crystal & symmetry & case & theory & result & experiment \\
\hline
W$_2$RhPt$_5$ & No. 38 & - & r2SCAN & L* 81; redness (a*) 2; CIELAB b* -2; C* value in CIELAB color space 3 & - \\
Cu$_3$InTiS$_4$ & No. 11 & - & HSE06 & theoretical bandgap energy 2.22 eV & - \\
YbGe$_2$VO$_7$ & No. 1 & - & r²SCAN+U & net spin moment 0.00 μB per atom & - \\
YMg$_7$Zn$_5$ & No. 44 & - & r2SCAN & formation energy from the elements -0.16 eV atom⁻¹ & - \\
CeMg2Si2 & P4/mmm & - & r2SCAN & logarithmic volume derivative of the magnetic moment 1.11; hydrostatic bulk modulus 67.1 GPa & - \\
Ba2MoO6Ti & I4/mmm, #139 & - & r²SCAN+U & V$_{zz}$ at the Ba nucleus 1.96 ×10²¹ V/m²; asymmetry parameter η of the Ba EFG tensor 0.00; modulus of the barium nuclear quadrupole coupling e²Qq/h 11.2 MHz; highest Ba NQR frequency 5.58 MHz; V$_{zz}$ at the Ti nucleus -2.56 ×10²¹ V/m²; asymmetry parameter η of the Ti EFG tensor 0.00 & - \\
CeSbOS$_2$ & No. 11 & - & r²SCAN+rVV10 & ⟨V$_{Bader}$⟩(Ce) 17.7 Å^3; ⟨V$_{Bader}$⟩(Sb) 22.0 Å^3; ⟨V$_{Bader}$⟩(O) 11.9 Å^3; ⟨V$_{Bader}$⟩(S) 25.5 Å^3 & - \\
C$_5$H$_6$Cl$_2$HgI$_2$N$_2$ & No. 2 & - & r²SCAN+rVV10 & volume per atom 16.4 Å3/atom & volume = 16.75 Å³/atom (150 K, diffraction) \\
NaPdHg & No. 74 & - & r2SCAN & DOS at E$_F$ 0.26 per eV per atom & - \\
NaMnInCl$_6$ & No. 102 & - & r²SCAN+U+rVV10 & energy offset ΔE to the next same-spin valence band 0.00 eV & - \\
YCo$_6$Si$_6$ & No. 191 & - & r2SCAN & volume per atom 12.1 Å3/atom & - \\
NbVSi$_2$As$_2$ & No. 99 & - & r2SCAN & optical dielectric constant (real part, 633 nm) 20; imaginary dielectric function ε$_2$(633 nm) 19 & - \\
RuTaO$_4$ & No. 109 & - & r2SCAN & optical dielectric constant (real part, 633 nm) 8.2; imaginary dielectric function ε$_2$(633 nm) 0.55 & - \\
VGaAsO & No. 129 & - & r2SCAN & formation energy from the elements -1.04 eV atom⁻¹ & - \\
Zr$_3$CoRu$_2$ & No. 123 & - & r2SCAN & V$_{zz}$ at the Co nucleus 0.53 ×10²¹ V/m²; asymmetry parameter η of the Co EFG tensor 0.00; modulus of the cobalt nuclear quadrupole coupling e²Qq/h 5.39 MHz; highest Co NQR frequency 1.16 MHz; V$_{zz}$ at the Ru nucleus 0.29 ×10²¹ V/m²; asymmetry parameter η of the Ru EFG tensor 0.00 & - \\
WSe$_4$Cl & No. 2 & - & r²SCAN+rVV10 & distance to the convex hull 32 meV atom⁻¹; cohesive energy per atom 3.86 eV atom⁻¹; density 6.13 g/cm³; heat of formation with spin-orbit effects included -0.429 eV atom⁻¹ & - \\
Cu$_6$CrO$_8$ & No. 200 & - & r²SCAN+U & n-type DOS effective mass 1.4 mₑ; effective density of states in the conduction band at 300 K 4e+19 per cm³; energy distance to the next-lowest conduction band with the same spin orientation 0.52 eV; hole effective mass 2.1 mₑ; effective hole mass for density of states calculations 4.2 mₑ; N$_v$ at 300 K 2.1e+20 per cm³ & - \\
Ag$_2$Te$_2$Se & No. 12 & - & r²SCAN+rVV10 & volume per atom 25.8 Å3/atom & - \\
SrPdF$_5$ & No. 15 & - & r2SCAN & largest on-site spin moment (sphere-integrated) 0.49 Bohr magnetons; avg. spin splitting (VBM − 1 eV to VBM) 0.005 eV; average spin splitting in the lowest 1 eV of unoccupied states 0.002 eV; ΔE (lowest non-altermagnetic order minus lowest altermagnetic order) -0.1 meV per magnetic atom & - \\
NaTl$_3$Mn$_2$Cl$_9$ & No. 164 & - & r²SCAN+U+rVV10 & density of states at the Fermi level with spin-orbit coupling 0.14 per eV per atom & - \\
Ca2AlOsO6 & P21/c & 189Os Mössbauer spectrum & r2SCAN & osmium isomer shift δ$_{IS}$ (rel. to Ir-189 source) 0.00 mm/s & - \\
AgAu$_4$Zn$_2$ & No. 139 & - & r2SCAN & spectral reflectance R(λ) at 450 nm 61 %; spectral reflectance R(λ) at 550 nm 71 %; spectral reflectance R(λ) at 633 nm 81 %; spectral reflectance R(λ) at 650 nm 81 % & - \\
Mg$_2$PdZn$_5$ & No. 139 & - & r2SCAN & DOS at E$_F$ 0.29 per eV per atom & - \\
KTl$_2$SeF & No. 11 & - & HSE06 & theoretical bandgap energy 1.60 eV & - \\